Within hybrid DFT (HSE06), BiMoAsO6 in C2 is found to have a calculated direct band gap of 3.34 eV, a density of 5.52 g/cm^3 and an E_compound − E_competing phases of 24 meV/atom.
CaLaFeSbO6 in P2_1 was studied in r²SCAN+U, where its calculated direct band gap equals 2.31 eV and its calculated E_g^SOC equals 2.22 eV.
Within hybrid DFT (HSE06), Ca3Al2O6 (tricalcium aluminate) in R-3c is found to have a calculated direct band gap of 5.14 eV.
ordered Mg0.4Cd0.6Se in I-4m2 was studied in hybrid DFT (HSE06), where its calculated direct band gap equals 2.19 eV, its calculated E_g^SOC equals 2.06 eV, its density equals 4.64 g/cm^3 and its E_compound − E_competing phases equals 4 meV/atom.
Cu3PSe2S2 in C2 was studied in hybrid DFT (HSE06), where its calculated direct band gap equals 1.59 eV.
Sc2SiI2 in R-3m was studied in hybrid DFT (HSE06), where its calculated direct band gap equals 1.06 eV.
Sr5Ta4O15 in P-3m1 was studied in hybrid DFT (HSE06), where its calculated direct band gap equals 4.51 eV. Experiment gives it a band gap of 4.75 eV (hexagonal, powder).
Within HSEsol, Ba2OTe in P4/nmm is found to have a calculated direct band gap of 1.52 eV, a calculated E_g^SOC of 1.37 eV, a density of 4.86 g/cm^3 and an E_compound − E_competing phases of 233 meV/atom. Measurements on Ba2OTe (P4/nmm) find an optical gap of 3.0 eV (approximate value).
perovskite holmium scandate was studied in hybrid DFT (HSE06) (remark: 4f levels left out), where its calculated direct band gap equals 6.40 eV and its calculated E_g^SOC equals 6.39 eV. Experimentally, HoScO3 (Pnma) has a band gap of 5.95 eV (film, ellipsometry) and an optical gap of 5.95 eV (extrapolated as a direct gap, at an unstated temperature, by spectroscopic ellipsometry, on a film).
RbBa2P5O15 in Pc was studied in hybrid DFT (HSE06), where its calculated direct band gap equals 7.26 eV and its calculated E_g^SOC equals 7.22 eV.
Ba5SrO6 in C2/m was studied in hybrid DFT (HSE06), where its calculated direct band gap equals 3.48 eV.
SrGa12O19 in P63mc was studied in hybrid DFT (HSE06), where its calculated direct band gap equals 4.02 eV, its density equals 6.13 g/cm^3 and its E_compound − E_competing phases equals 15 meV/atom.
Within r²SCANh, Al2Te4O11 in P21/c is found to have a calculated direct band gap of 4.04 eV, a calculated E_g^SOC of 3.92 eV, a density of 5.07 g/cm^3 and an E_compound − E_competing phases of 1 meV/atom.
Within hybrid DFT (HSE06), Sr2Ca2Bi2O in I4/mmm is found to have a calculated direct band gap of 1.49 eV.
La2ZnTi3O10 in I-4m2 was studied in hybrid DFT (HSE06), where its calculated direct band gap equals 3.89 eV, its density equals 5.47 g/cm^3 and its E_compound − E_competing phases equals 45 meV/atom.
sulvanite-type copper tantalum telluride was studied in hybrid DFT (HSE06), where its calculated direct band gap equals 2.25 eV and its calculated E_g^SOC equals 1.60 eV.